* RbLaSe2 (R-3m): DFT (r2SCAN) calculated band gap 2.7 eV
* BaSrSb(101) surface (I4/mmm): r2SCAN+rVV10 work function φ 2.3 eV
* InP:Mg ([Mg] = 2×10¹⁶ cm⁻³, ε = +0.2%): VASP (PBEsol) dopant binding energy EB 33.0 meV, square root of the mean-square radius 3.23 nm, carrier freeze-out point 96.0 K
* Ba–S complex in GaN: VASP (PBE+U) level position in the gap, Et − E_VBM 1.101 eV, PL energy 1.69 eV, radiative capture coefficient for electrons 0.389 10⁻¹³ cm³/s
* C: diamond with 3 C removed, in charge state −1, structure 61c89c: our DFT code (PBEsol) ΔE vs. initial structure -1.13 eV
* LiYSn (F-43m): DFT (PBE) ρ_calc 4.14 g cm⁻³, energy of cohesion 3.45 eV atom⁻¹
* LiGaSnO4 (P4_122): hybrid DFT (HSE06) calculated band gap 4.8 eV
* BaCd (Pm-3m): r2SCAN+rVV10 atomic volume 37 Å3/atom
* antifluorite Rb2O (Fm-3m), (111) surface: r2SCAN+rVV10 VBM depth below vacuum 1.8 eV
* Y2GaSbO7 (Imma): DFT (r2SCAN) atomic volume 12 Å3/atom
* CsNi2S4 (R-3m): DFT (PBE) formation energy -0.5 eV atom⁻¹
* TlSbF6 (R-3): DFT (r2SCAN) electron DOS mass 2.48 mₑ, effective electron mass mn* in the direction of lowest mass 1.10 mₑ, effective electron mass mn* in the direction of largest mass 1.57 mₑ, CB to CB+1 separation ΔE at the CBM k-point 3.01 eV, hole density-of-states effective mass 14.14 mₑ, mh* along the lightest direction 4.09 mₑ
* CdTe:Cu ([Cu] = 10^18.7 cm⁻³, growth temperature 700 °C, anion share 1): our DFT code (r2SCAN) log₁₀ of the free-hole density nh in cm⁻³ 18.31, acceptor binding energy 0.109 eV, log10 of the compensating charge concentration in cm⁻³ 14.5, μ − μ_sat -0.584 eV
* ZrTe5 (Cmcm): DFT (PBE) ρ_calc 5.41 g cm⁻³, decomposition energy ΔEd (compound minus competing phases) -43 meV/atom, energy of cohesion 3.56 eV atom⁻¹, DOS at the Fermi level 0.03 per eV per atom [expt.: density 6.102 g/cm³ (X-ray lattice constants)]
* Mg3NiPd2 (Cmmm): DFT (r2SCAN) (remark: the magnetic order is undecided) magnetic moment 0.1 Bohr magnetons per atom
* RbYTe2 (P6_3/mmc): r2SCAN+rVV10 ρ_calc 4.83 g cm⁻³, decomposition energy ΔEd (compound minus competing phases) -138 meV/atom, energy of cohesion 4.19 eV atom⁻¹
* YGG (Ia-3d): mBJ calculated Eg (mBJ) 5.76 eV [expt.: optical gap 5.5 eV (295 K, absorption onset)]
* PrCo2P2 (I4/mmm): DFT (r2SCAN) atomic volume 15 Å3/atom
* InP:Zn ([Zn] = 10^16.72 cm⁻³, growth temperature 850 °C, anion share 0.48): our DFT code (r2SCAN) log₁₀ of the free-hole density nh in cm⁻³ 16.71, acceptor binding energy 0.0331 eV, decimal logarithm of the solubility in atoms per cubic centimetre 19.77, μ − μ_sat -1.03 eV
* inverse perovskite LiSrH3 (Pm-3m), element: H, temperature: 600, vacancies: 2: PET-MAD, by classical dynamics log10 H self-diffusivity (or upper limit) in MD simulations with a universal machine-learned force field at T = 600 K and 2% H-site vacancy concentration -6.31 cm²/s, log₁₀ H-ion conductivity (or upper bound) at 600 K with 2% H vacancies from MD with a universal interatomic potential -1.07 S/cm, Arrhenius activation energy of hydrogen diffusivity with 2% of hydrogen sites unoccupied from MD simulations using a foundation potential 0.33 eV
* LaErAl4 (F-43m), hydrogen interstitial defect: DFT (r2SCAN) (remark: 4f moments left out) binding energy for single-H insertion -0.12 eV, ΔV_rel(H_i) 3.6 Å^3, change in total magnetic moment of the cell on adding one H atom 0.00 Bohr magnetons
* NiThN2 (P-421m): DFT (r2SCAN) magnetic moment 0.0 Bohr magnetons per atom
* BaSnI (P-3m1): r2SCAN+rVV10 exfoliation energy 10.1 meV/Å²
* Th5N6H2 (R-3m): r2SCAN+rVV10 atomic volume 16 Å3/atom